| Compound | Space group | System | experiment | Functional | Remark | Result |
|---|---|---|---|---|---|---|
| calcite-type indium borate | R-3c, rhombohedral | - | - | Boltzmann equation in r2SCAN | - | relative coherence contribution to the lattice thermal conductivity at 300 K (BTE, r2SCAN) 1.69 %; κL,max/κL,min at 300 K (r2SCAN, BTE) 1.01; minimum over directions of the lattice thermal conductivity κl at 300 K from r2SCAN Boltzmann transport 16.51 W m-1 K-1; average frequency-normalised phonon linewidth at 300 K (Boltzmann transport, r2SCAN) 1.06 %; average lattice thermal conductivity at 300 K (r2SCAN) 16.65 W m-1 K-1 |
| Tm3InC | Pm-3m, cubic | - | - | DFT (r2SCAN) | - | density 9.45 g/cc; formation energy with respect to competing phases -168 meV/atom; density of states at the Fermi level 0.07 per eV per atom |
| Rb2N2Cl | C2/m | (101) surface | - | r2SCAN+rVV10 | - | surface energy σ 0.28 J/m2 |
| Nb2Rh5 | Cmmm | spin-orbit: if heavy | - | phonons alone in r2SCAN, at 300 K | - | ρph(300 K) from r2SCAN with any SOC correction 20.46 uOhm cm; electronic mean free path ℓ at T = 300 K from r²SCAN, with any spin–orbit coupling correction included 8.1 nm |
| Y3GeSe2 | Immm | - | - | DFT (r2SCAN) | - | r2SCAN logarithmically averaged phonon energy ħω_log 17.6 meV; λep⟨(ħω)²⟩ with the r²SCAN functional 85 meV² |
| ordered CdSe0.5S0.5 | R3m, rhombohedral | - | - | r2SCAN+rVV10 | - | lattice thermal conductivity κa at 300 K from r2SCAN BTE calculations 5.94 W m-1 K-1; r2SCAN lattice thermal conductivity κL in the b direction at 300 K from the phonon Boltzmann equation 5.94 W m-1 K-1; r2SCAN BTE lattice thermal conductivity along c at 300 K 6.01 W m-1 K-1; r2SCAN BTE mean free path Λ50 at 50% thermal conductivity accumulation at 300 K 96.8 nm; directionally averaged lattice thermal conductivity κl at 300 K for a monoisotopic composition (Peierls–Boltzmann equation, r2SCAN) 6.09 W m-1 K-1; Γ_4ph/Γ_total of heat-carrying phonons at 300 K (r2SCAN, BTE) 42.0 % |
| Y2Ge2O7 | P43212 | - | - | r2SCAN with independent particles and HSE06's gap, where absorption reaches 1 per μm | - | photon energy at which the absorption coefficient reaches 1 μm⁻¹ 5.87 eV |
| ZnPtF6 | R-3 | - | - | DFT (r2SCAN) | - | G 27 GPa; Young's modulus (Y) 67 GPa |
| NaErP2S6 | P-1, triclinic | - | - | DFT (r2SCAN) | 4f levels left out | theoretical E_gap 2.92 eV |
| La2NF | R-3m, rhombohedral | - | - | DFT (r2SCAN) | - | photon-energy span of the optically clear window above the lowest-lying plasmon mode 0.00 eV; spectral width of the hyperbolic region 0.06 eV; chroma 50; color coordinate L* 82; a* -9; CIE b* 49 |
| Ge2TeS2 | Cc | - | - | r2SCAN, of the electrons alone, at long wavelengths | - | birefringence 0.569; real part of the refractive index 2.528 |
| MnAlSi | I4mm, tetragonal | (105)-oriented surface, ISPIN = 1 | - | DFT (r2SCAN) | may be polar | surface energy σ 2.37 J/m2 |
| BeP2 | I41/amd | (211) surface | - | r2SCAN+rVV10 | - | surface energy σ 1.15 J/m2 |
| barium pyrovanadate | P-1, triclinic | - | - | Boltzmann equation in r2SCAN | - | relative coherence contribution to the lattice thermal conductivity at 300 K (BTE, r2SCAN) 28.90 %; mean fractional phonon linewidth ⟨Γ/ω⟩ at T = 300 K from r²SCAN 3.5 % |
| VCr8 | I4/mmm | (301) surface | - | DFT (r2SCAN) | - | work function Φ 4.60 eV |
| BaCdGeSe4 | Ama2 | - | - | r2SCAN+rVV10, without spin-orbit coupling, over all directions | - | electron band mass 0.48 m0 |
| NaLa5Te8 | I-4, tetragonal | - | - | DFT (PBEsol) | - | net spin moment 0.00 μB/atom |
| tantalum(V) nitride | Cmcm, orthorhombic | temperature: 300, grain: 20 | - | Boltzmann equation in PET-MAD, on a structure that the potential relaxed and DFT didn't | - | average phonon thermal conductivity at 300 K from Boltzmann transport with an ML potential 11.26 W m-1 K-1; highest principal lattice thermal conductivity at 300 K from the Peierls–Boltzmann equation with a machine-learned force field 15.28 W m-1 K-1; κL along the lowest-κ direction at 300 K (MLIP, BTE) 7.87 W m-1 K-1; anisotropy factor κ_lat(max)/κ_lat(min) at T = 300 K from the BTE with MLIP force constants 1.94; orientation-averaged phonon thermal conductivity at 300 K excluding phonon-isotope scattering (BTE with MLIP force constants) 11.27 W m-1 K-1; mode-averaged relative phonon linewidth ⟨Γ/ω⟩ (MLFF + BTE, 300 K) 2.46 % |
| ordered GeTe0.75Se0.25 | R3m, rhombohedral | - | - | HSEsol | - | static k value 99.6 |
| BaHfN2 | P4/nmm | - | - | DFT (r2SCAN) | - | cell volume per atom 17.9 Å³ per atom |
| BaIn2O4 | P63 | - | BaIn2O4 (monoclinic, P21/c): band gap = 2.8 eV (powder, diffuse reflectance) | hybrid DFT (HSE06) | - | theoretical minimum vertical gap between the valence and conduction bands 3.04 eV |
| magnesium manganese silicate | Imma, orthorhombic | - | - | DFT (r2SCAN) | - | net spin moment 0.00 μB/atom |
| CdBeS2 | Pna21, orthorhombic | gap: HSE06, wavelength: 589, thickness: 500 | - | r2SCAN with independent particles and HSE06's gap, at 589 nm | - | refractive index at 589 nm (for photon energies below the direct gap) 2.38; birefringence Δn at 589 nm for a photon energy below the direct gap 0.059 |
| sigma-Ta2Al | P42/mnm, tetragonal | (201)-oriented surface | - | DFT (r2SCAN) | - | surface energy σ 2.72 J/m2 |
| Zr3Fe4Ge4 | Immm, orthorhombic | - | - | DFT (r2SCAN) | - | density 7.58 g/cc; formation energy with respect to competing phases 36 meV/atom; atomization energy per atom 5.14 eV atom⁻¹; density of states at the Fermi level 0.49 per eV per atom |
| CuMg2V2O8 | P21/c | - | - | r2SCAN+U | the magnetic order is undecided | highest magnetic moment on any atom 0.67 μ_B; saturation magnetisation μ_0M_s 0.08 T; energy of the lowest non-ferromagnetic order relative to the ferromagnetic state 0.0 meV per magnetic atom |
| ordered Hg0.4Cd0.4Zn0.2Te | I-4m2, tetragonal | - | - | MPB, on r2SCAN with the gap of HSE06 | - | minimum waveguide pitch (two guides, λ = 1550 nm) 1074 nm |
| Mn3Pt | P63/mmc, hexagonal | - | - | DFT (r2SCAN) | - | ΔHf -0.46 eV atom⁻¹ |
| Ta5Mn3 | P4/mmm | (103) surface, no spin | - | DFT (r2SCAN) | - | surface energy σ 3.15 J/m2 |
| pyrochlore lanthanum hafnate | - | - | linear thermal expansion coefficient = 8.76 10⁻⁶/K | DFT (r2SCAN) | - | αV/3 at 300 K (r2SCAN, full QHA) 9.6 10⁻⁶/K; fraction of the positive contribution to thermal expansion canceled by modes with negative Grüneisen parameters at 300 K (r2SCAN) 0.00 % |
| Tl2Mn3Te6 | C2/m, monoclinic | - | - | DFT (r2SCAN) | - | highest magnetic moment on any atom 4.03 μ_B; saturation magnetisation μ_0M_s 0.39 T; magnitude of the spin polarization at the Fermi level 85 %; energy of the lowest non-ferromagnetic order relative to the ferromagnetic state 81 meV per magnetic atom |
| zircon-type scandium vanadate | - | - | optical gap = 3.49 eV (77 K, lowest band of the luminescence excitation spectrum) | DD-r2SCANH | - | theoretical E_gap 4.89 eV |